{"compound": "monoclinic ScInAl2N4", "space_group": "#10", "method": "PET-MAD-S 1.6 (machine-learned potential)", "bulk modulus [GPa]": 227}
{"compound": "ordered AlSe0.5S0.5", "system": "atomically thin sheet", "method": "r²SCAN", "electron affinity [eV]": 3.87}
{"compound": "rhombohedral nickel oxide (NiO)", "space_group": "#166", "system": "biaxially strained by +3% in the (0001) plane", "method": "PBE+rVV10L+U", "largest spin moment on one atom [μB]": 1.743, "experiment": "unstrained NiO (rhombohedral, R-3m): ordered moment = 2 μB (for Ni, neutron diffraction)"}
{"compound": "monoclinic Sc2Al3BN6", "space_group": "#8", "method": "GLLB-SC", "hole mass (harmonic mean over directions) [m_e]": 1.835}
{"compound": "orthorhombic W2TeO9", "space_group": "#74", "system": "Imma atomic arrangement with 44% mixed pairs", "method": "HSEsol", "remark": "doubtful: it includes the strain energy of another functional's geometry", "energy relative to the Cmmm order [meV/atom]": -8.035}
{"compound": "fluorite-type AuIn2", "method": "LDA", "density of states within about 0.2 eV of the Fermi level [states/eV per atom]": 0.345, "mean Fermi velocity [10⁵ m/s]": 11.33}
{"compound": "tetragonal ordered W0.75Mo0.25O3", "space_group": "#75", "system": "biaxially strained by -1.5% in the (001) plane", "method": "MACE-MPA-0 (machine-learned potential)", "lowest optical phonon at the zone centre (negative if imaginary) [cm⁻¹]": -49.67}
{"compound": "rhombohedral scandium monochloride (ScCl)", "space_group": "#166", "method": "r²SCAN", "density of states within about 0.2 eV of the Fermi level [states/eV per atom]": 1.623, "mean Fermi velocity [10⁵ m/s]": 1.114}
{"compound": "CsCl-type NiZr", "method": "LAK", "formation energy [eV/atom]": -0.25, "experiment": "NiZr (Cmcm): formation enthalpy = -101 kJ/mol (298 K, direct synthesis calorimetry)"}
{"compound": "Fe4CoNi3", "space_group": "P4mm", "method": "PET-OMat-S (machine-learned potential)", "remark": "without LO-TO splitting", "highest zone-center phonon [cm-1]": 302}
{"compound": "rhombohedral CaAl2ZrO6", "space_group": "#155", "method": "HSE06@PBE", "computed smallest direct gap [eV]": 5.676}
{"compound": "diamond-cubic Ge", "space_group": "Fd-3m", "method": "PBE", "bulk modulus [GPa]": 59, "experiment": "bulk modulus = 77.2 GPa"}
{"compound": "cubic ordered Sn0.125Si0.375Ge0.5", "space_group": "#215", "method": "GFN1-xTB (tight binding)", "remark": "doubtful: the gap is so narrow that the bands may be crossed or inverted", "computed band gap [eV]": 0.08}
{"compound": "orthorhombic ordered ZnSe0.5Te0.5", "space_group": "#31", "method": "PBE", "density [g/cm³]": 5.325, "mean distance to the nearest neighbour [Å]": 2.527}
{"compound": "Mn3AgN", "space_group": "P-4m2", "method": "PBEsol", "remark": "doubtful: it includes the strain energy of another functional's geometry", "formation energy [eV/atom]": -0.14}
{"compound": "trigonal thallium pyrovanadate (Tl4V2O7)", "space_group": "#164", "system": "+1% strain applied along the [1-100] axis", "method": "PBE", "remark": "doubtful", "electron effective mass [m_e]": 1.32}
{"compound": "cubic Ti3InN", "space_group": "#221", "method": "PBEsol", "formation energy [eV/atom]": -1.00}
{"compound": "GeSiO4", "space_group": "P63", "method": "r²SCAN+D3(BJ)", "remark": "doubtful: it includes the strain energy of another functional's geometry", "formation energy [eV/atom]": -2.29}
{"compound": "rhombohedral PbHgSe2", "space_group": "#166", "method": "r²SCAN", "formation energy [eV/atom]": -0.37}
{"compound": "orthorhombic ZnCoGaO4", "space_group": "#74", "method": "PBE+U", "lattice constant a [Å]": 5.851, "lattice constant b [Å]": 5.900, "lattice constant c [Å]": 8.320}
{"compound": "Zintl phase sodium thallide", "system": "biaxially strained by +1% in the (110) plane", "method": "r²SCAN", "density of states within about 0.2 eV of the Fermi level [states/eV per atom]": 0.335, "mean Fermi velocity [10⁵ m/s]": 6.638}
{"compound": "monoclinic InVAs2I2", "space_group": "#8", "method": "LDA", "computed band gap [eV]": 0.00}
{"compound": "HfZr4Ti3Si8", "space_group": "Pm", "system": "+1.5% biaxial strain in the (001) plane, other dimensions held", "method": "PBE", "computed band gap [eV]": 0.00}
{"compound": "Bi3SbTe6", "system": "atomically thin sheet, biaxial strain ε_∥ = +3.2%", "method": "r²SCAN", "remark": "doubtful", "hole mass (harmonic mean over directions) [m_e]": 0.674}
{"compound": "Fe2CoPt", "space_group": "Pmmm", "method": "MACE-MPA-0 (machine-learned potential)", "bulk modulus [GPa]": 191}
{"compound": "monoclinic ScGaAl2N4", "space_group": "#8", "system": "at a pressure of 10 GPa", "method": "PBE", "electron effective mass [m_e]": 0.31}
{"compound": "arsenic triselenide (As2Se3)", "system": "atomically thin sheet, biaxial strain ε_∥ = +0.8%", "method": "r²SCAN", "remark": "doubtful: it relaxed to a cell whose proportions differ from the given one's by over 8%", "lowest optical phonon at the zone centre (negative if imaginary) [cm⁻¹]": 24.51}
{"compound": "orthorhombic Fe5CoB6", "space_group": "#38", "system": "biaxially strained by +3.6% in the (100) plane", "method": "PBE", "lattice constant a [Å]": 8.627, "lattice constant b [Å]": 2.990, "lattice constant c [Å]": 7.701, "density [g/cm³]": 6.737, "mean distance to the nearest neighbour [Å]": 1.968, "shortest distance from Fe to its first shell of neighbours [Å]": 2.138}
{"compound": "wurtzite cadmium selenide", "space_group": "#186", "system": "+3% strain applied along the [11-20] axis", "method": "MACE-MPA-0+D3(BJ) (machine-learned potential)", "lowest optical phonon at the zone centre (negative if imaginary) [cm⁻¹]": 29.73}
{"compound": "B1 lithium hydride", "method": "GW (G0W0@PBE)", "computed smallest direct gap [eV]": 4.913}
{"compound": "Ga6TeSe2S3", "system": "atomically thin sheet, uniaxial Δa/a_0 = +1.6% at fixed transverse dimensions, with a the shortest lattice vector", "method": "PET-OMat-S (machine-learned potential)", "energy relative to the unstrained cell [meV/atom]": 1.698, "uniaxial stress, positive in tension [N/m]": 1.064}
{"compound": "rhombohedral KZn2BO3Cl2", "space_group": "#155", "method": "PBE+D3", "computed smallest direct gap [eV]": 4.263}